ordered PtSe0.25S1.75, atomically thin sheet by r²SCAN -> average electron effective mass 0.91 mₑ
lutetium indium nitride Lu2InN3 [Immm, #71] by PBE -> average electron effective mass 0.37 mₑ
Y3Sc2InN6 [P2/m] by PBEsol -> average electron effective mass 0.25 mₑ
ordered Ge1.5Si1.5N4 [Pm, #6], +4.5% [100]/[010] shear strain by LDA -> average electron effective mass 0.38 mₑ
cesium copper chloride CsCuCl3 [C222_1, #20], biaxially strained by -1% in the (001) plane by BLYP+D3 (remark: doubtful: the gap is so narrow that the bands may be inverted) -> average electron effective mass 2.93 mₑ
indium gallium zinc oxide InGaZnO4 [R3m, #160], ε_[11-20] = +1%, uniaxial by AM05 -> average electron effective mass 0.19 mₑ [lab value: unstrained InGaZnO4 (R-3m): electron mass = 0.2 m_e (Seebeck coefficient against carrier density)]
ordered W0.5Mo0.5S1.5Te0.5 [P3m1, #156], +1.5% [1-100]/[0001] shear strain by PBE+D3(BJ) (remark: doubtful) -> average electron effective mass 0.56 mₑ
CdBiS2Cl [Pnma, #62], biaxially strained by -1% in the (100) plane by PBE -> average electron effective mass 0.38 mₑ
lithium bismuth zirconium oxide LiBiZr2O6 [P4/mmm, #123] by mBJ -> average electron effective mass 0.66 mₑ
ordered Ge0.5Si0.5O2 [P6_3, #173] by WC -> average electron effective mass 0.56 mₑ
ordered Hf0.4Zr0.6O2 [I4/mmm, #139] by PBE -> average electron effective mass 0.87 mₑ
GeZnO2 [Pmn2_1, #31] by PBE -> average electron effective mass 0.53 mₑ
γ-P3N5, biaxially strained by +1.2% in the (001) plane by PBEsol -> average electron effective mass 0.77 mₑ
GeSi2O6 [C2], -1.6% uniaxial strain along [001] by PBE -> average electron effective mass 0.54 mₑ
ordered Sn1.5Ge1.5N4 [C2, #5] by GLLB-SC -> average electron effective mass 0.16 mₑ
SnSiC2 [P63mc], +3% shear strain between [1-100] and [0001] by r²SCAN (remark: doubtful) -> average electron effective mass 0.31 mₑ
lead titanium tin oxide PbTi2SnO6 [P4/mmm, #123] by r2SCAN+rVV10 (remark: doubtful) -> average electron effective mass 0.69 mₑ
HfSiGeO6 [P2, #3] by PBE -> average electron effective mass 0.66 mₑ
ordered Mg0.75Cd0.125Zn0.125Se [Cmmm, #65] by r²SCAN -> average electron effective mass 0.27 mₑ
Zn2PbGeO6 [R3, #146] by PBE (remark: doubtful: the gap is so narrow that the bands may be inverted) -> average electron effective mass 0.14 mₑ
pyrochlore Bi2Sn2O7, ε_[001] = -2%, uniaxial by PBE -> average electron effective mass 0.39 mₑ
ordered In0.5GaAl0.5S3 [R3, #146] by LDA -> average electron effective mass 0.11 mₑ
ordered GaAs0.75P0.25 [Cm, #8], biaxially strained by -2% in the (001) plane by r2SCAN+D3(BJ) -> average electron effective mass 0.16 mₑ [lab value: GaAs0.75P0.25 (alloy, F-43m): electron mass = 0.15 m_e (5.7e+18 carriers per cm³, 300 K, n-type, reflectivity and Faraday rotation)]
alpha-TeO2 [P41212] by PBEsol -> average electron effective mass 0.84 mₑ
M'-LuTaO4 [P2/c, #13] by PBE (remark: doubtful) -> average electron effective mass 2.43 mₑ
TiGe3C4 [P3m1] by GFN1-xTB (tight binding) -> average electron effective mass 2.03 mₑ
ordered Hf2ZrSi0.5Ge0.5O8 [P-4m2, #115] by PBE -> average electron effective mass 0.55 mₑ
ZrPtS2Se2 [Pm, #6] by r2SCAN+D3(BJ) (remark: doubtful) -> average electron effective mass 0.51 mₑ
HfO2 [P42/nmc], +3% biaxial strain in the (001) plane by PBE -> average electron effective mass 0.77 mₑ
HfZrO4 [P21], +2.4% biaxial strain in the (010) plane by PBEsol -> average electron effective mass 2.04 mₑ
sodium cobalt tin oxide Na2CoSnO4 [C2/m, #12], biaxially strained by +2% in the (001) plane by PBE (remark: doubtful: the gap is so narrow that the bands may be inverted) -> average electron effective mass 0.68 mₑ
Al2PCl [P-6m2, #187] by rev-vdW-DF2 -> average electron effective mass 0.50 mₑ